{"formula": "BaHfSi3O9", "sg": "No. 188", "measured": "volume 14.20 Å³/atom (diffraction)", "xc": "r2SCAN meta-GGA", "cell volume per atom [A^3/atom]": 14.2}
{"formula": "GdTeBr", "sg": "Pnma", "xc": "r²SCAN+rVV10", "cell volume per atom [A^3/atom]": 32.2}
{"formula": "Mg3B2N4", "sg": "I213", "xc": "HSE06 hybrid DFT", "cell volume per atom [A^3/atom]": 12.6}
{"formula": "NaB6", "sg": "P6/mmm", "xc": "r2SCAN meta-GGA", "cell volume per atom [A^3/atom]": 11.6}
{"formula": "MgCd2Te3", "sg": "No. 136", "xc": "r²SCAN+rVV10", "cell volume per atom [A^3/atom]": 35.9}
{"formula": "Cs3Li2MgPSeS", "sg": "No. 129", "xc": "rev-vdW-DF2", "cell volume per atom [A^3/atom]": 27.4}
{"formula": "TaMoTe4", "sg": "No. 51", "xc": "r²SCAN+D4", "cell volume per atom [A^3/atom]": 26.5}
{"formula": "NdMg2Ni9", "sg": "R-3m", "xc": "r2SCAN meta-GGA", "cell volume per atom [A^3/atom]": 13.3}
{"formula": "MgB2C2", "sg": "No. 164", "xc": "r2SCAN meta-GGA", "cell volume per atom [A^3/atom]": 7.4}
{"formula": "(As2H4)(H2S)6(As4S4)4", "sg": "No. 2", "xc": "r²SCAN+rVV10", "cell volume per atom [A^3/atom]": 21.4}
{"formula": "Zn3GeO2N2", "sg": "No. 26", "xc": "HSE06 hybrid DFT", "cell volume per atom [A^3/atom]": 11.6}
{"formula": "GdHf3Ti8O23F", "sg": "No. 1", "xc": "r²SCANh", "cell volume per atom [A^3/atom]": 11.7}